1. Bi2O2S (Pnnm): HSE06 theoretical minimum vertical gap between the valence and conduction bands 2.10 eV, theoretical energy gap including spin-orbit interaction 1.28 eV, calculated density 8.95 g/cc, energy relative to the most stable decomposition products 0 meV per atom
2. AgCuGeTe4Zn (#82): r2SCANh theoretical minimum vertical gap between the valence and conduction bands 0.99 eV, theoretical energy gap including spin-orbit interaction 0.81 eV, calculated density 5.93 g/cc, energy relative to the most stable decomposition products -2 meV per atom
3. CdLu2O4 (#227): HSE06 theoretical minimum vertical gap between the valence and conduction bands 3.82 eV
4. CaO9Zr4 (#12): HSE06 theoretical minimum vertical gap between the valence and conduction bands 3.46 eV
5. orthorhombic samarium chromite: HSE06 (remark: 4f levels left out) theoretical minimum vertical gap between the valence and conduction bands 4.49 eV
6. CaMgS2 (#156): HSE06 theoretical minimum vertical gap between the valence and conduction bands 3.76 eV
7. In2AlSb3 (I-4m2): HSE06 theoretical minimum vertical gap between the valence and conduction bands 0.93 eV, theoretical energy gap including spin-orbit interaction 0.69 eV
8. Cu2BeSiTe4 (I-4): HSE06 theoretical minimum vertical gap between the valence and conduction bands 1.67 eV, theoretical energy gap including spin-orbit interaction 1.15 eV
9. zircon-type lanthanum vanadate: HSE06 theoretical minimum vertical gap between the valence and conduction bands 4.61 eV, theoretical energy gap including spin-orbit interaction 4.58 eV [experiment: LaVO4 (monoclinic monazite, P21/c): band gap 3.5 eV (powder)]
10. ordered Mg0.75Zn0.25S (#31): r2SCANh theoretical minimum vertical gap between the valence and conduction bands 4.37 eV, calculated density 2.53 g/cc, energy relative to the most stable decomposition products 26 meV per atom
11. ferroelectric lithium niobate: HSE06 theoretical minimum vertical gap between the valence and conduction bands 5.10 eV [experiment: smallest direct gap 3.9 eV (single crystal, 298 K, direct transition)]
12. CsO2Sb (#15): HSE06 theoretical minimum vertical gap between the valence and conduction bands 3.43 eV, theoretical energy gap including spin-orbit interaction 3.41 eV
13. In2GeSe4 (C2/m): r2SCANh theoretical minimum vertical gap between the valence and conduction bands 1.18 eV, theoretical energy gap including spin-orbit interaction 0.70 eV, calculated density 5.81 g/cc, energy relative to the most stable decomposition products 92 meV per atom
14. AsCdGaS (#160): HSE06+D3 theoretical minimum vertical gap between the valence and conduction bands 1.60 eV, theoretical energy gap including spin-orbit interaction 1.49 eV, calculated density 5.19 g/cc, energy relative to the most stable decomposition products 12 meV per atom
15. CdSiP2 (I-42d): HSE06 theoretical minimum vertical gap between the valence and conduction bands 1.98 eV [experiment: smallest direct gap 2.75 eV (chalcopyrite, 300 K, electroreflectance)]
16. GePb2Se2Te (#156): HSE06 theoretical minimum vertical gap between the valence and conduction bands 0.88 eV
17. ordered AgGaSe0.5S1.5 (#5): HSE06 theoretical minimum vertical gap between the valence and conduction bands 2.03 eV, theoretical energy gap including spin-orbit interaction 2.02 eV
18. Sr3SiO5 (tristrontium silicate) (#130): r2SCAN theoretical minimum vertical gap between the valence and conduction bands 4.67 eV
19. Ca12Bi7Ge12SbO48 (R-3): r2SCANh theoretical minimum vertical gap between the valence and conduction bands 3.45 eV, theoretical energy gap including spin-orbit interaction 3.02 eV, calculated density 5.68 g/cc
20. Cs2GeSe4 (#12): HSE06 theoretical minimum vertical gap between the valence and conduction bands 2.66 eV
21. O9Ti3Y2 (#62): HSE06 theoretical minimum vertical gap between the valence and conduction bands 4.25 eV
22. CeCs2O3 (#36): HSE06+D3 theoretical minimum vertical gap between the valence and conduction bands 4.18 eV, theoretical energy gap including spin-orbit interaction 4.02 eV, calculated density 5.50 g/cc, energy relative to the most stable decomposition products -30 meV per atom
23. double perovskite Ba2MgMoO6: HSE06 theoretical minimum vertical gap between the valence and conduction bands 3.50 eV, theoretical energy gap including spin-orbit interaction 3.45 eV [experiment: band gap 2.7 eV (powder, diffuse reflectance)]
24. Zn4SeS3 (I-42m): HSE06 theoretical minimum vertical gap between the valence and conduction bands 3.00 eV, theoretical energy gap including spin-orbit interaction 2.94 eV, calculated density 4.38 g/cc, energy relative to the most stable decomposition products 6 meV per atom